Simulation summary

Within DD-r²SCANH, Na2SrOsO6 (Fm-3m) is found to have a computed minimum vertical band gap of 2.769 eV.
Within r2SCAN, ScAg3As2O8 (C2/m) (at 4 GPa) is found to have a computed minimum vertical band gap of 1.635 eV.
Within PBEsol, Sr2CdSi (Amm2) (remark: doubtful) is found to have an intrinsic resistivity at 300 K of 99.5 μΩ-cm.
Within PBEsol, Sc3TaO (Pm-3m) is found to have a bulk modulus of 117 GPa.
TiAuIn (F-43m) was studied in WC, where its volume per atom equals 20.5 Å³/atom.
Ti3Sn2S5Se5 (P3m1) (at 4 GPa) was studied in r²SCAN+D3(BJ), where its ΔV/V_0 equals -8.577 %.
ordered PbSi0.5Ge1.5 (P3m1) was studied in MS-PBEl, where its volume per atom equals 28.5 Å³/atom.
Cu2ZnCl4 (P-42m) was studied in r²SCAN+D3(BJ), where its volume per atom equals 20.8 Å³/atom.
AgSbS (C2/m) (at 1.5 GPa) was studied in HSEsol, where its volume per atom equals 22.7 Å³/atom.
Within rVV10, ordered W0.75Mo0.25STe (P3m1) (under biaxial strain of -1% in the (0001) plane) is found to have a frequency of the lowest Γ-point optical mode (negative values denote imaginary frequencies) of 14.46 cm^-1.
Ba2RuRhPb2 (P-4m2) was studied in PBEsol, where its enthalpy of formation equals -0.23 eV/atom.
Within r2SCAN, As4SiS8 (F-43m) (at 2 GPa) is found to have a frequency of the lowest Γ-point optical mode (negative values denote imaginary frequencies) of 52.62 cm^-1, a mean electronic dielectric constant ε_∞ of 10.30, a polarization-averaged long-wavelength refractive index of 3.210 and a n_e − n_o of 0.000.
Within PET-MAD-S 1.6 (machine-learned potential), Sc2O2Se (P-3m1) is found to have a polycrystalline shear modulus in the Voigt-Reuss-Hill approximation of 71.71 GPa, a VRH Young's modulus of 182.1 GPa, a C11 of 210.3 GPa, a C12 of 93.13 GPa, a C13 of 82.50 GPa and a C33 of 249.6 GPa.
LaMn2O6 (P-31m) was studied in PBEsol (remark: without LO-TO splitting), where its highest phonon wavenumber at q = 0 (without LO–TO splitting) equals 695 cm^-1.
Experimentally, MgMoO4 (C2/m) has a volume of 13.23 Å³/atom (293 K, diffraction). Within MACE-MPA-0 (machine-learned potential), wolframite-type magnesium molybdate is found to have a volume per atom of 11.4 Å³/atom.
Within r²SCAN+rVV10, Ba2LaPdO6 (Fm-3m) is found to have a volume per atom of 15.5 Å³/atom.
Within r2SCAN, MgAs2 (I4122) (at 1 GPa) is found to have a volume per atom of 23.6 Å³/atom.
Within LDA, InGa2Al3Sb6 (P3m1) (under biaxial strain of -2% in the (11-20) plane) (remark: doubtful: the gap is so narrow that the bands may be crossed or inverted) is found to have a computed minimum vertical band gap of 0.052 eV.
In3AlS6 (Cm) (+3.6% shear strain between [100] and [010]) was studied in LDA (remark: doubtful: the cells may differ in a second way, such as a distortion that only some of them made, so their differences needn't come from the stated change), where its strain energy per atom equals 1.314 meV atom⁻¹ and its shear stress equals 0.939 GPa.
When unstrained AlAs (zincblende, F-43m) is measured, the smallest direct gap is 3.03 eV (300 K, excitonic gap, photoluminescence). B3 aluminium arsenide (under biaxial strain of -1% in the (111) plane) was studied in DSH, where its computed minimum vertical band gap equals 3.169 eV.
Within rMS-RPBEl, Au3Al2GaSe6 (C2/m) is found to have a volume per atom of 23.7 Å³/atom.
Within HSE06, zinc silicon diarsenide (R3m) (at 6 GPa) is found to have a density of states N(E) averaged over approximately E_F ± 0.2 eV of 0.042 states/eV per atom.
Within PET-OMAD-S+D3(BJ) (machine-learned potential), ordered LiNbSe1.5S0.5 (P3m1) (under uniaxial strain of -3% in the [11-20] direction) is found to have a strain energy per atom of 6.702 meV atom⁻¹ and a uniaxial stress (+ tensile, − compressive) of -4.512 GPa.
In2AlNSb2 (P3m1) (at 4 GPa) was studied in HSE06, where its density of states N(E) averaged over approximately E_F ± 0.2 eV equals 0.106 states/eV per atom.
zinc blende Si0.5Ge0.5 (+1.5% (111) biaxial strain, out-of-plane dimension fixed) was studied in GFN1-xTB (tight binding), where its computed minimum vertical band gap equals 1.725 eV.
Experiment gives Na2PdC2 (P-3m1) a smallest direct gap of 2.09 eV (powder, diffuse reflectance). Na2PdC2 (P-3m1) was studied in PBEsol, where its computed bandgap energy equals 0.71 eV.
Within PBEsol, ScNiC2 (P4/nmm) is found to have a ρ_ab (phonon-limited, 300 K) of 29.57 μΩ-cm, a c-axis ρ_e-ph at 300 K of 27.89 μΩ-cm, an electron-phonon coupling constant λ of 0.490 and a conduction-electron mean free path at 300 K of 5.154 nm.
When ScNbO4 (P2/c) is measured, the band gap is 4.8 eV (monoclinic wolframite-type, powder, UV-vis diffuse reflectance). monoclinic wolframite scandium orthoniobate was studied in GW (G0W0@r²SCAN), where its computed minimum vertical band gap equals 5.312 eV.
In5Al2P4As3 (R3m) was studied in PET-OMAD-S (machine-learned potential), where its enthalpy of formation equals -0.26 eV/atom.
Within PBEsol, SrMnCoP2 (I-4m2) (with the lattice vectors of SrMnIrP2) is found to have a density of states N(E) averaged over approximately E_F ± 0.2 eV of 0.482 states/eV per atom.
Ca2Pd3Au (R-3m) was studied in PBEsol (remark: without LO-TO splitting), where its highest phonon wavenumber at q = 0 (without LO–TO splitting) equals 244 cm^-1.
YScO3 (R3c) was studied in r2SCAN, where its bulk modulus equals 157 GPa.